{"compound": "CaHgF₂I₂(112̄0) surface", "space_group": "R3̄m", "system": "7.8 Å film", "method": "WC", "surface energy [J/m2]": 0.18}
{"compound": "GeSi₂N₄", "space_group": "Pm", "system": "C_{N} (site 6 of 8), 1 in 16", "method": "HSE06@PBE", "calculated widest gap near the Fermi level [eV]": 2.422, "calculated gap between filled and empty levels [eV]": 1.929, "net spin moment of the cell [μB]": 1, "largest spin moment on one atom [μB]": 0.225}
{"compound": "FeB-type TiSi", "space_group": "Pnma", "system": "(001) surface, 10.0 Å film", "method": "r²SCAN", "surface energy [J/m2]": 2.58}
{"compound": "hexagonal close-packed titanium(0001) surface", "system": "4.6 Å film", "measured": "work function 4.6 eV ((0001) face)", "method": "GGA-PBEsol", "work function [eV]": 4.30}
{"compound": "Na₂PtO₃", "space_group": "Fddd", "system": "Ga_{Pt}, 1 in 4", "method": "revTPSS", "largest spin moment on one atom [μB]": 0.215}
{"compound": "ordered Sn₀.₅Ge₀.₅Te(010) surface", "space_group": "Cm", "system": "8.6 Å film", "method": "LDA", "ionization energy [eV]": 4.62}
{"compound": "RuPd₃", "space_group": "Pm3̄m", "method": "GGA-PBEsol", "density of states within about 0.4 eV of the Fermi level [states/eV per atom]": 1.524, "shear modulus (Hill average) [GPa]": 99.39, "Young's modulus (Hill average) [GPa]": 261.8, "highest zone-centre vibration of the computed cell [cm⁻¹]": 228.9, "Drude plasma energy (mean over directions) [eV]": 7.399, "resistivity times mean free path, ρλ (mean over directions) [10⁻¹⁶ Ω m²]": 4.401}
{"compound": "VNiSi", "space_group": "F4̄3m", "system": "Fe_{Ni}, 12.5% Fe", "method": "GGA-PBE", "net spin moment of the cell [μB]": 5.286, "largest spin moment on one atom [μB]": 0.721}